magnesium metagermanate ilmenite; GW (G0W0@r²SCAN); computed smallest direct band-gap energy Eg,dir 7.14 eV; Z(VBM) 0.80; Z factor at the conduction band edge 0.85; computed Eg (with SOC) 7.01 eV; computed spin-orbit-corrected direct band-gap energy 7.13 eV; vs measured: MgGeO3 (Pbca): optical gap 5.68 eV (polycrystal, 295 K, diffuse reflectance)
Cs3OsCl7 [P4/mbm]; r²SCAN+rVV10; Bader volume averaged over Cs sites 38.0 Å³; Bader volume averaged over Os sites 13.6 Å³; Bader volume averaged over Cl sites 31.3 Å³
Sr₆Sn₂NF [#225]; r²SCAN+rVV10 shifted to the HSE06 gap; refractive index n (λ → ∞) 4.05; optical dielectric constant 16.4; n(589 nm) 3.31; photon energy at which the direct absorption coefficient reaches 1 μm⁻¹ 0.32 eV; computed excess of the optical onset over the energy gap 0.00 eV; photon energy at which the direct absorption coefficient reaches 10 μm⁻¹ 1.10 eV
NaLi2AsF6 [R3]; r²SCAN shifted to the HSE06 gap; refractive index n (λ → ∞) 1.53; optical dielectric constant 2.34; n(589 nm) 1.55; long-wavelength birefringence 0.056; birefringence at a wavelength of 589 nm 0.062; Abbe no. 46
Ra₂AmNbO₆ [#225]; r2SCAN; depth of the other spin channel's band edge below the valence band maximum 2.52 eV; CBM offset between the two spin channels 0.83 eV
SrPd2SbAs [P4/nmm]; r2SCAN; E_f -0.85 eV/atom
Ca₂IrSi [#38]; r2SCAN; unscreened free-electron (Drude) plasma energy 3.78 eV; smallest eigenvalue of the unscreened plasma frequency tensor 1.74 eV; lowest-energy plasmon 7.66 eV; −ε1/ε2 at 633 nm 0.30; solar-weighted absorptance of an optically thick sample 48 %; light transmittance τv of a 10 nm layer 34 %
Sr₂Ir₃Sn [#166], Mössbauer hyperfine parameters of 119Sn; r2SCAN; isomer shift (IS) at the Sn site relative to CaSnO₃ or SnO₂ 1.51 mm/s; QS(Sn) 0.61 mm/s; electric field gradient Vzz at Sn -7.39 ×10²¹ V/m²; ηQ(Sn) 0.00
Sr₂AgF₆ [#2]; r2SCAN; rigidity modulus 27.8 GPa; modulus of elasticity 72.2 GPa; Poisson ratio (ν) 0.30; crystal density 4.71 g cm⁻³; bulk modulus B 57.9 GPa; universal anisotropic index 0.30
Al₄(P₂S₆)₃ [#5]; r²SCAN+rVV10 shifted to the HSE06 gap; photon energy at which the direct absorption coefficient reaches 1 μm⁻¹ 3.47 eV; computed excess of the optical onset over the energy gap 0.26 eV; photon energy at which the direct absorption coefficient reaches 10 μm⁻¹ 4.05 eV; α at 589 nm (direct transitions only) 0.00 per μm; ideal solar cell efficiency for a 0.5 μm thick absorber with direct absorption only 1.6 %
Na₂CdNiCl₆ [#146]; r²SCAN+U; energy separation to the next valence band of the same spin 0.00 eV
InGa₃N₄ [#8]; r2SCAN; Bader volume averaged over In sites 14.1 Å³; Bader volume averaged over Ga sites 9.6 Å³; Bader volume averaged over N sites 14.0 Å³
Hf₆RuAl₂ [#189]; r2SCAN; N_5d(EF) of Hf in states/(eV·Hf atom) 1.01; N_4d(EF) of Ru in states/(eV·Ru atom) 0.43; N_3p(EF) of Al in states/(eV·Al atom) 0.30
NiCuAl [#194]; r2SCAN; λ at the reflectance dip 600 nm; R_min at the reflectivity dip 45 %
Ra₂MgNpO₆ [#225]; HSE06; computed electronic band gap 3.98 eV
Rb₂NaPuCl₆ [#14]; r²SCAN+U; distance between the nearest plutonium and chlorine atoms 2.71 Å; distance between the nearest sodium and chlorine atoms 2.77 Å; distance between the nearest rubidium and chlorine atoms 3.32 Å